crystal; space group; case; theory; remark; result; experiment
Ta2V3CN4; No. 156; (10-10) plane strained biaxially by -2.4%; GGA-PBE; -; "N(E) within ~0.2 eV of EF 0.363 states/eV per atom; strain energy Es 27.75 meV per atom; average in-plane stress (tensile positive) -19.16 GPa"; -
Ga2Al2SnO8; No. 12; (001) plane strained biaxially by +1%; GGA-PBEsol; -; "maximum distance from Al to its first-shell neighbors 2.049 Å; out-of-plane strain normal to (001) -0.618 %"; -
matlockite-type SrFCl; No. 129; (001) plane strained biaxially by -2.4%; GGA-PBE; -; mean atomic volume 20.2 A^3/atom; unstrained SrFCl (P4/nmm): volume = 19.74 Å³/atom (diffraction)
Ba3Al2Si2; Immm; +3% biaxial strain in the (100) plane, other dimensions held; GGA-PBE; -; "N(E) within ~0.2 eV of EF 0.424 states/eV per atom; strain energy Es 14.36 meV per atom; average in-plane stress (tensile positive) 2.249 GPa"; -
ZnSiO3; No. 12; -; GGA-PBE; doubtful: it includes the strain energy of another functional's geometry; enthalpy of formation -1.97 eV/atom; ZnSiO3 (phase not stated): formation enthalpy = -1232 kJ/mol (298 K)
SnSiO4; No. 65; +1.8% [100]/[001] shear strain; rigid-ion Morse (force field); -; "strain energy Es 2.597 meV per atom; shearing stress (τ) 4.582 GPa"; -
SbTaBr8; P2/m; -; optB88-vdW; -; mean atomic volume 31.3 A^3/atom; -
TaNbC; No. 156; (10-10) plane strained biaxially by +3%; r2SCAN meta-GGA; doubtful: the k-mesh, or the interpolation on it, may be too coarse; N(E) within ~0.2 eV of EF 0.275 states/eV per atom; -
NbZrSi2O8; I-4m2; -; MACE-MPA-0 (machine-learned potential); -; mean atomic volume 11.1 A^3/atom; -
WRe2S3Se3; -; sheet, +1% biaxial strain in its plane; GGA-PBEsol; -; "strain energy Es 2.313 meV per atom; average in-plane stress (tensile positive) 1.293 N/m"; -
NiZrF6; Fm-3m; -; GGA-PBE; without LO-TO splitting; top zone-centre optical mode 641 cm-1; -
ZrSiC2; No. 156; (0001) plane strained biaxially by -0.8%; r²SCAN+D3(BJ)-ATM; -; hole effective mass mh* harmonically averaged over directions 1.113 mₑ; -
Pr2TiAlO6; No. 148; +0.5% axial strain in the [0001] direction; GGA-PBE; -; "a 5.474 Å; cell length c 13.34 Å; calculated density 6.514 g/cm3; nearest-neighbor distance averaged over all atoms 2.032 Å; minimum first-shell coordination distance d_min of Pr 2.475 Å; maximum distance from Pr to its first-shell neighbors 2.475 Å"; -
cubic CdTe; -; (110) plane strained biaxially by -0.5%; TPSS; -; "strain energy Es 0.331 meV per atom; average in-plane stress (tensile positive) -0.294 GPa"; -
YLuTa2O8; P2; +1.2% biaxial strain in the (010) plane; GGA-PBEsol; -; "hole effective mass mh* harmonically averaged over directions 1.849 mₑ; strain energy Es 3.457 meV per atom; average in-plane stress (tensile positive) 4.004 GPa"; -
wurtzite MgTe; P63mc; -1.2% biaxial strain in the (0001) plane; GGA-PBEsol; -; out-of-plane strain normal to (0001) 1.111 %; -
MgAl3; No. 65; (001) plane strained biaxially by +3%; GGA-PBEsol; -; "maximum distance from Mg to its first-shell neighbors 2.995 Å; out-of-plane strain normal to (001) -3.448 %"; -
TiSiN2O; No. 9; uniaxially strained by +1% along [001], zero transverse strain; SevenNet-0 (machine-learned potential); without LO-TO splitting; top zone-centre optical mode 895 cm-1; -
Cu8S5Se3; No. 156; -; PET-OMat-S (machine-learned potential); -; wavenumber of the lowest-lying optical phonon at the Brillouin zone centre (negative if imaginary) 19.76 cm-1; -
W2Ti2S7Se; No. 6; -; r²SCAN+rVV10; -; N(E) within ~0.4 eV of EF 0.436 states/eV per atom; -
K2TaNbO6; No. 123; -; GGA-PBEsol; -; mean atomic volume 12.7 A^3/atom; -
wurtzite GaP; -; (0001) plane strained biaxially by -0.5%; GFN1-xTB (tight binding); -; mean atomic volume 22.4 A^3/atom; unstrained GaP (F-43m): volume = 20.24 Å³/atom (diffraction)
Li2AgHF2; No. 164; -; GGA-PBEsol; -; enthalpy of formation -1.42 eV/atom; -
HfNb5N6; No. 12; -; RPBE; -; N(E) within ~0.4 eV of EF 0.360 states/eV per atom; -